{"formula": "Na2CdOTe", "sg": "P4/mmm", "xc": "hybrid DFT (HSE06)", "calculated smallest direct gap [eV]": 0.479, "median energy of the optical transitions [eV]": 4.871}
{"formula": "B3 AlP", "experimental value": "smallest direct gap = 3.62 eV (zincblende, 298 K)", "xc": "r2SCAN-L", "calculated smallest direct gap [eV]": 3.679}
{"formula": "Ta2O5", "sg": "Cmmm", "experimental value": "Ta2O5 (Amm2): band gap = 4.0 eV (powder, diffuse reflectance)", "xc": "B3PW91", "calculated smallest direct gap [eV]": 4.450}
{"formula": "Ba3SrNb2O9", "sg": "P-3m1", "case": "-1.2% biaxial strain in the (0001) plane", "xc": "GLLB-SC", "calculated smallest direct gap [eV]": 5.707}
{"formula": "Ga4As3Sb", "sg": "P3m1", "experimental value": "GaAs0.75Sb0.25 (alloy, F-43m): band gap = 1.08 eV (film, 300 K, photoemission)", "xc": "hybrid DFT (HSE06)", "calculated smallest direct gap [eV]": 0.320}
{"formula": "Ag3TiF7", "sg": "R3m", "case": "+2% uniaxial strain along [11-20], other dimensions held", "xc": "HSE12s", "calculated smallest direct gap [eV]": 3.925}
{"formula": "RbCdClBr2", "sg": "P21/m", "case": "+0.75% biaxial strain in the (001) plane", "xc": "DFT (PBEsol)", "calculated smallest direct gap [eV]": 3.060}
{"formula": "Ag2HgGeS2Te2", "sg": "C2", "case": "-4.5% uniaxial strain along [010]", "xc": "DFT (r2SCAN)", "calculated smallest direct gap [eV]": 0.270}
{"formula": "Hg4MgS4Te", "sg": "Imm2", "xc": "HISS", "calculated smallest direct gap [eV]": 0.724, "hole mass (harmonic mean over directions) [m_e]": 0.257}
{"formula": "B4P2AsSb", "sg": "P-4m2", "case": "-4.5% uniaxial strain along [001], other dimensions held", "xc": "GLLB-SC", "calculated smallest direct gap [eV]": 0.821}
{"formula": "LiTiNO", "sg": "Pmmn", "xc": "DFT (PBEsol)", "calculated smallest direct gap [eV]": 1.051}
{"formula": "Ba4Hg2BiAsSb2", "sg": "Pm", "xc": "hybrid DFT (HSE06)", "calculated smallest direct gap [eV]": 0.363}
{"formula": "AuPbAs", "sg": "R3m", "xc": "hybrid DFT (HSE06)", "calculated smallest direct gap [eV]": 0.831, "hole mass (harmonic mean over directions) [m_e]": 0.201}
{"formula": "Cu2ZnGeTe4", "sg": "I-4", "xc": "HISS", "calculated smallest direct gap [eV]": 1.267}
{"formula": "MgScIrPb", "sg": "F-43m", "xc": "hybrid DFT (HSE06)", "calculated smallest direct gap [eV]": 0.668}
{"formula": "InGa2P3", "sg": "P3m1", "case": "+1.6% biaxial strain in the (0001) plane", "xc": "DFT (PBEsol)", "calculated smallest direct gap [eV]": 0.839}
{"formula": "Ba2CdO3", "sg": "P-3m1", "xc": "DFT (r2SCAN)", "remark": "doubtful: two programs disagree under PBEsol", "calculated smallest direct gap [eV]": 2.888}
{"formula": "Sn7STe6", "sg": "R-3m", "case": "on the lattice of Pb7STe6", "xc": "hybrid DFT (HSE06)", "calculated smallest direct gap [eV]": 0.397}
{"formula": "LiIBr2", "sg": "P63/mmc", "xc": "revPBE0", "calculated smallest direct gap [eV]": 2.549}
{"formula": "Ag2ZnGeS4", "sg": "Pc", "experimental value": "Ag2ZnGeS4 (tetragonal, I-42m): band gap = 2.5 eV", "xc": "PBEsol+D3(BJ)", "calculated smallest direct gap [eV]": 1.127}
{"formula": "ZrTiO4", "sg": "C2", "experimental value": "ZrTiO4 (alloy, Pbcn): band gap = 3.65 eV (diffuse reflectance at room temperature)", "xc": "DD-PBE0", "calculated smallest direct gap [eV]": 4.904}
{"formula": "Sr2Ca2IBr7", "sg": "Cm", "xc": "HSE06+D3(BJ)", "calculated smallest direct gap [eV]": 5.215}
{"formula": "SrGa2O4", "sg": "Fd-3m", "case": "on the lattice of SrSc2O4", "xc": "HISS", "calculated smallest direct gap [eV]": 4.012}
{"formula": "Y4C3", "sg": "I-43d", "xc": "hybrid DFT (HSE06)", "calculated smallest direct gap [eV]": 1.156}